| Crystal | Symmetry | Case | Theory | Remark | Result | experimental value |
|---|---|---|---|---|---|---|
| Sb2Te3 | Fdd2 | Pb substituting for Sb, 1 in 12 | r2SCAN meta-GGA | doubtful: the cells may differ in a second way, such as a distortion that only some of them made, so their differences needn't come from the stated change | a-axis length 13.33 angstrom; lattice parameter b 14.15 angstrom; c-axis lattice parameter 7.617 angstrom; average bond length at the dopant site (6 nearest neighbors) 3.258 angstrom; relative change in mean atomic volume 0.410 % | - |
| SrCuIn3 | I4mm | - | r2SCAN meta-GGA | - | a-axis length 4.539 angstrom; c-axis lattice parameter 12.05 angstrom; ρ<sub>calc</sub> 6.630 g/cc; mean nearest-neighbor separation 2.801 angstrom; shortest interatomic distance d<sub>min</sub> 2.589 angstrom | - |
| Ba3MnSb2O9 | P-3m1 | Bi substituting for Sb, 1 in 4 | r2SCAN meta-GGA | - | a-axis length 5.837 angstrom; c-axis lattice parameter 7.220 angstrom; average bond length at the dopant site (6 nearest neighbors) 2.269 angstrom; relative change in mean atomic volume 1.959 % | - |
| rhombohedral perovskite KNbO<sub>3</sub> | - | Sn<sub>Nb</sub>, 1/7 substitution | r2SCAN meta-GGA | - | a-axis length 5.681 angstrom; c-axis lattice parameter 6.963 angstrom; average bond length at the dopant site (6 nearest neighbors) 2.061 angstrom; relative change in mean atomic volume -0.287 % | - |
| NaLiS | P4/nmm | Pb substituting for Na, 6.25% Pb | r2SCAN meta-GGA | - | a-axis length 4.012 angstrom; c-axis lattice parameter 6.642 angstrom; average bond length at the dopant site (9 nearest neighbors) 3.014 angstrom; relative change in mean atomic volume 2.288 % | - |
| CrPtPdNi | F222, orthorhombic | Co<sub>Cr</sub>, 1/8 substitution | DFT (PBEsol) | - | a-axis length 5.340 angstrom; lattice parameter b 5.336 angstrom; c-axis lattice parameter 7.313 angstrom; average bond length at the dopant site (12 nearest neighbors) 2.640 angstrom; relative change in mean atomic volume -0.376 % | - |
| Sn<sub>3</sub>Br<sub>2</sub>I<sub>4</sub> | P-3m1, trigonal | Se<sub>Br</sub>, 12.5% Se doping | r2SCAN+rVV10 | - | a-axis length 4.387 angstrom; c-axis lattice parameter 20.48 angstrom; average bond length at the dopant site (3 nearest neighbors) 2.801 angstrom; relative change in mean atomic volume -1.334 % | - |
| Ca<sub>2</sub>CuO<sub>3</sub> | Immm, orthorhombic | Al<sub>Cu</sub>, 1/5 substitution | r2SCAN meta-GGA | - | a-axis length 3.238 angstrom; lattice parameter b 3.786 angstrom; c-axis lattice parameter 12.18 angstrom; average bond length at the dopant site (4 nearest neighbors) 1.813 angstrom; relative change in mean atomic volume 0.420 % | - |
| Mn2Ga2Sn | - | (0001) film, about 15 Å thick (on the ordered crystal's own axes) | DFT (PBEsol) | - | a-axis length 4.338 angstrom; mean nearest-neighbor separation 2.515 angstrom; vertical distance between the top and bottom atoms 13.69 angstrom | - |
| AgSn<sub>2</sub>As<sub>3</sub> | Cc, monoclinic | C<sub>As</sub> (site 1 of 3), 1/18 substitution | r2SCAN meta-GGA | - | a-axis length 7.342 angstrom; lattice parameter b 12.76 angstrom; c-axis lattice parameter 7.257 angstrom; average bond length at the dopant site (4 nearest neighbors) 2.201 angstrom; relative change in mean atomic volume -3.349 % | - |
| Cs2ZnPo2 | C2/c | Cd substituting for Zn, 1 in 6 | DFT (PBEsol) | - | a-axis length 10.78 angstrom; lattice parameter b 15.40 angstrom; c-axis lattice parameter 7.346 angstrom; average bond length at the dopant site (4 nearest neighbors) 2.915 angstrom; relative change in mean atomic volume 1.055 % | - |
| Sc<sub>5</sub>SiS<sub>4</sub> | I4/m, tetragonal | Al<sub>Si</sub>, 1/4 substitution | r2SCAN meta-GGA | - | a-axis length 8.351 angstrom; c-axis lattice parameter 5.270 angstrom; average bond length at the dopant site (6 nearest neighbors) 2.673 angstrom; relative change in mean atomic volume 0.450 % | - |
| InAl3AsSb3 | Pm | Te substituting for Sb (next to 2 Al and 2 In), 1 in 12 | r2SCAN meta-GGA | - | a-axis length 7.543 angstrom; lattice parameter b 4.357 angstrom; c-axis lattice parameter 7.553 angstrom; average bond length at the dopant site (4 nearest neighbors) 2.811 angstrom; relative change in mean atomic volume 0.683 % | - |
| Hg<sub>3</sub>Zn<sub>2</sub>Te<sub>5</sub> | Cm, monoclinic | Cu<sub>Zn</sub>, 1/6 substitution | r2SCAN meta-GGA | - | a-axis length 7.803 angstrom; lattice parameter b 22.46 angstrom; c-axis lattice parameter 4.472 angstrom; average bond length at the dopant site (4 nearest neighbors) 2.574 angstrom; relative change in mean atomic volume -1.145 % | - |
| CoTe<sub>2</sub> | C2/m, monoclinic | - | r2SCAN meta-GGA | - | a-axis length 19.35 angstrom; lattice parameter b 3.843 angstrom; c-axis lattice parameter 5.311 angstrom; ρ<sub>calc</sub> 7.927 g/cc; mean nearest-neighbor separation 2.536 angstrom; β (conventional cell) 90.17 deg | CoTe2 (marcasite, Pnnm): density = 8 g/cm³ (from X-ray cell) |
| TaNb<sub>5</sub>C<sub>6</sub> | P-3m1, trigonal | - | r2SCAN meta-GGA | - | a-axis length 3.168 angstrom; c-axis lattice parameter 15.50 angstrom | - |
| Ti<sub>4</sub>AlN<sub>3</sub> | P6<sub>3</sub>/mmc, hexagonal | Ni<sub>Ti</sub> (6-fold site), 12.5% Ni doping | r2SCAN meta-GGA | - | a-axis length 2.981 angstrom; c-axis lattice parameter 23.40 angstrom; relative change in mean atomic volume 0.433 % | - |
| CoTeS2 | R-3m | P substituting for S, 7.14% P | r2SCAN meta-GGA | - | a-axis length 3.419 angstrom; c-axis lattice parameter 22.92 angstrom; average bond length at the dopant site (3 nearest neighbors) 2.207 angstrom; relative change in mean atomic volume 0.862 % | - |
| MoRu<sub>2</sub>Ni<sub>2</sub> | Fmm2, orthorhombic | - | r2SCAN meta-GGA | - | a-axis length 3.717 angstrom; lattice parameter b 3.718 angstrom; c-axis lattice parameter 18.44 angstrom; ρ<sub>calc</sub> 10.83 g/cc; mean nearest-neighbor separation 2.580 angstrom; mean bond length at the Mo site for 12-fold coordination 2.669 angstrom | - |
| CuCNS | P63mc | - | r2SCAN meta-GGA | - | a-axis length 3.789 angstrom; c-axis lattice parameter 10.91 angstrom | a = 3.85, c = 10.938 Å |
| Pt<sub>8</sub>Au | Immm, orthorhombic | - | r2SCAN meta-GGA | - | a-axis length 2.791 angstrom; lattice parameter b 8.438 angstrom; c-axis lattice parameter 11.88 angstrom; ρ<sub>calc</sub> 20.86 g/cc; mean nearest-neighbor separation 2.782 angstrom; mean bond length at the Pt site for 12-fold coordination 2.800 angstrom | - |
| Ta<sub>4</sub>Ni<sub>3</sub> | Cmmm, orthorhombic | - | r2SCAN meta-GGA | - | a-axis length 4.863 angstrom; lattice parameter b 8.424 angstrom; c-axis lattice parameter 4.974 angstrom | - |
| wurtzite GaAs | P6<sub>3</sub>mc, hexagonal | - | r2SCAN meta-GGA | - | a-axis length 3.992 angstrom; c-axis lattice parameter 6.586 angstrom | a = 3.989, c = 6.564 Å (powder) |
| InAlAsSb | R3m, rhombohedral | Ga<sub>Al</sub>, 1/7 substitution | r2SCAN meta-GGA | - | a-axis length 4.344 angstrom; c-axis lattice parameter 21.20 angstrom; average bond length at the dopant site (4 nearest neighbors) 2.603 angstrom; relative change in mean atomic volume -0.112 % | - |
| Na<sub>4</sub>MgSi<sub>2</sub>Se<sub>6</sub> | C2, monoclinic | - | r2SCAN meta-GGA | - | a-axis length 7.651 angstrom; lattice parameter b 11.86 angstrom; c-axis lattice parameter 7.052 angstrom | - |
| CaGa<sub>4</sub>O<sub>7</sub> | C2/c, monoclinic | Hg<sub>Ga</sub> (site 2 of 2), 1/8 substitution | r2SCAN meta-GGA | - | a-axis length 13.17 angstrom; lattice parameter b 9.202 angstrom; c-axis lattice parameter 5.699 angstrom; average bond length at the dopant site (4 nearest neighbors) 2.186 angstrom; relative change in mean atomic volume 2.635 % | - |
| 3R-CuGaO<sub>2</sub> | - | P<sub>Ga</sub>, 25% P doping | r2SCAN meta-GGA | - | a-axis length 3.037 angstrom; c-axis lattice parameter 17.41 angstrom; average bond length at the dopant site (6 nearest neighbors) 2.148 angstrom; relative change in mean atomic volume 6.795 % | - |
| ZrTa<sub>4</sub> | I4/m, tetragonal | - | r2SCAN meta-GGA | - | a-axis length 7.548 angstrom; c-axis lattice parameter 3.332 angstrom | - |
| layered hexagonal MgMoN<sub>2</sub> | - | Bi<sub>Mg</sub>, 1/8 substitution | r2SCAN meta-GGA | - | a-axis length 2.955 angstrom; c-axis lattice parameter 10.69 angstrom; average bond length at the dopant site (6 nearest neighbors) 2.313 angstrom; relative change in mean atomic volume 4.816 % | - |
| Ba<sub>2</sub>Au<sub>3</sub> | R-3m, rhombohedral | - | r2SCAN meta-GGA | - | a-axis length 4.816 angstrom; c-axis lattice parameter 23.95 angstrom | - |
| Mg3Y3Cu2Ga | P-62m | - | r2SCAN meta-GGA | - | a-axis length 7.513 angstrom; c-axis lattice parameter 4.028 angstrom; ρ<sub>calc</sub> 4.525 g/cc; mean nearest-neighbor separation 2.868 angstrom; shortest interatomic distance d<sub>min</sub> 2.743 angstrom | - |
| tetragonal As1 Br5 Cs2 | I4mm | K replacing Cs, 1/8 substitution | r2SCAN meta-GGA | - | a-axis length 8.054 angstrom; c-axis lattice parameter 9.772 angstrom; average bond length at the dopant site (10 nearest neighbors) 3.723 angstrom; relative change in mean atomic volume -1.669 % | - |